Simulation summary

crystal, symmetry, system, theory, remark, result, expt.
(100)-oriented SrNi2V2O8 surface, #110, "V termination above O, from the bulk band edges", HSE06, -, electron affinity (EA) 3.49 eV, -
(010)-oriented VO surface, #59, "VO termination above VO, from the bulk band edges", HSE06, -, electron affinity (EA) -0.61 eV, -
Si, -, substitutional germanium dopant neighboring interstitial carbon (Ge_Si–C_i), HSE06, shallow levels aren't counted, maximum stable charge 1 e; minimum stable charge -1 e, -
corundum (Al2O3), -, chlorine-on-oxygen substitution neighboring a zirconium-on-aluminum substitution (Cl_O–Zr_Al), r²SCAN, Cl_O–Zr_Al(-2) has rearranged away from the named sites; the host may rearrange around Cl_O–Zr_Al(-2); the host may rearrange around Cl_O(-1), "pairing energy ((Cl_O–Zr_Al)^{2-} formed from Cl_O^{-} + Zr_Al^{-}, > 0 is attractive) 1.43 eV", -
(10-10)-oriented ordered Mg0.5Zn0.5S surface, #156, "ZnS termination above MgS, from the bulk band edges", HSE06, -, electron affinity (EA) 3.79 eV, -
Ca3Zn2Al4, C2/m, "(20-1) surface, ending in Ca over Zn and, on the other side, ending in Zn over Ca", r²SCAN, -, surface energy γ̄ (mean of top and bottom surfaces) 0.99 J/m^2; average isotropic surface stress (positive = tensile) 1.1 N/m, -
Ca3MgO4, #65, interstitial hydrogen (H_i), DD-RSH-CAM, -, (+/-) CTL above the VBM 5.02 eV; (+/-) CTL below the CBM 2.29 eV, -
ZnInGeAs3, #8, "oxygen-on-arsenic substitution (O_As), Wyckoff position 2a (0.83, 0, 0.6)", HSE06, -, (+/0) CTL above the VBM 0.30 eV; donor ionization energy (+/0) 0.00 eV, -
(213)-oriented scheelite-type AgTcO4 surface, -, "O termination above O, AgO2 and Tc, from the bulk band edges", HSE06, -, electron affinity (EA) 5.37 eV, -
Nb3Te0.25Pb0.75, Pm-3n, random alloy, r²SCAN, -, ⟨d_NN(Nb–Te)⟩ 2.95 Å; ⟨d_NN(Nb–Pb)⟩ 2.99 Å, -
Na2Ca3Si6O16, P-1, -, r²SCAN with HSE06 band edges, only lower bounds, p-type pinning energy E_pin(p) − E_VBM 2.13 eV; n-type doping limit below the CBM 1.30 eV, -
ZnInGaO4, #160, oxygen self-interstitial (O_i), r²SCAN with HSE06 band edges, -, unpaired electron number in the q = +1 state 1; unpaired electron number in the q = 0 state 0.00; unpaired electron number in the q = -2 state 0.00, -
(101)-oriented Cs2CrO4 surface, #62, O termination above O, r²SCAN, -, occupied surface-state energy relative to the VBM 0.62 eV; bulk CBM minus lowest unoccupied surface-state energy 0.13 eV; average surface stress (f_xx + f_yy)/2 (positive in tension) 0.0 N/m, -
Y6Pd2Ag, Immm, "Ag and Pd on each other's sites, charge: 0", r²SCAN, -, formation energy of a pair of neighbouring anti-site defects 0.40 eV, -
(011)-oriented SrRh5As2 surface, #71, a half-occupied layer of Sr termination above Rh, r²SCAN, -, E_surf 1.54 J/m^2, -
Mg6SeS5, C2/m, "interstitial Mg, in the growth that favours it most", r²SCAN with HSE06 band edges, further charges may be stable, formation energy with the Fermi level at midgap 1.78 eV, -
(100)-oriented CaPt3P surface, #129, a half-occupied layer of CaPtP termination above 2 Pt, r²SCAN, -, workfunction 4.31 eV, -
(131)-oriented Sc6SeS5 surface, #12, Sc termination above Sc4SeS5, r²SCAN, -, average surface stress (f_xx + f_yy)/2 (positive in tension) 2.4 N/m, -
(100)-oriented double perovskite Ba2CoMoO6 surface, -, "O termination above 2 Ba, from the bulk band edges", r²SCAN+U, -, ionization potential 3.64 eV, -
Ag4TeSe5, I4/m, "(110) surface, ending in AgSe over Se", r²SCAN, -, E_surf 0.41 J/m^2, -
ScTiTe4, P2/m, -, r²SCAN+rVV10, -, interlayer distance in the bulk crystal 6.55 Å; shortest distance between atoms in adjacent layers 3.82 Å, -
(101)-oriented NbRu surface, #123, NbRu termination above NbRu, r²SCAN, -, workfunction 4.30 eV, -
(010)-oriented SrGa2O4 surface, #40, "Sr2O2 termination above Ga2O2, from the bulk band edges", HSE06, -, ionization potential 6.45 eV, -
(061)-oriented Cs3AlGe2O7 surface, #15, "a half-occupied layer of O termination above AlO (out of CsAlGe2O2), Cs, CsGe2O (out of CsAlGe2O2), a half-occupied layer of O and CsO, from the bulk band edges", HSE06, -, electron affinity (EA) 1.09 eV, -
MgMoO4, #15, -, r²SCAN+rVV10, -, V/N 11.6 A^3/atom, "MgMoO4 (C2/m): volume 13.23 Å³/atom (293 K, diffraction)"
ordered Hg0.5Cd0.5Se0.5S0.5, #160, indium-on-cadmium substitution (In_Cd), r²SCAN+rVV10 with HSE06 band edges, -, (+/0) CTL above the VBM 0.69 eV; donor ionization energy (+/0) 0.01 eV, -
MgGaF5, #20, lithium-on-magnesium substitution (Li_Mg), r²SCAN with HSE06 band edges, further charges may be stable, full width at half maximum of the emission band at 300 K for electron capture at charge 0 0.88 eV, -
(110)-oriented Zr2CO surface, #15, ZrO termination above O, r²SCAN, -, out-of-plane displacement of outer zirconium atoms (positive away from the slab centre) -0.16 Å; out-of-plane displacement of outer oxygen atoms (positive away from the slab centre) -0.28 Å, -
C, #227, "bromine diffusing interstitially, diamond-cubic, charge state -1", HSE06, "r2SCAN's barrier changed by +0.36 eV from the smaller supercell to the larger, so it may not be converged in the cell's size", E_m (3D) 5.75 eV, -
Mg2InSbN4, #31, antimony vacancy (V_Sb), r²SCAN with HSE06 band edges, further charges may be stable, "E_ZPL (electron capture, initial charge +3) 1.27 eV; E_rel (e⁻ capture at q = +3) 0.72 eV; mean phonon energy E_ph for capture of an electron by the +3 charge state 29 meV; lower limit of the Huang-Rhys parameter for electron capture at q = +3 25.1; classical electron capture barrier for charge state +3 0.10 eV; emission peak energy for radiative electron capture in charge state +3 0.55 eV", -
Zn3Mn3O8, C2/m, "(11-1) surface, ending in half a plane of Zn over Mn2O4, from the bulk band edges", HSE06, -, ionization potential 5.52 eV, -
(-112)-oriented NaTbP2S6 surface, #2, "a half-occupied layer of S termination above a half-occupied layer of S and S, from the bulk band edges", r²SCAN, 4f levels left out, ionization potential 6.40 eV, -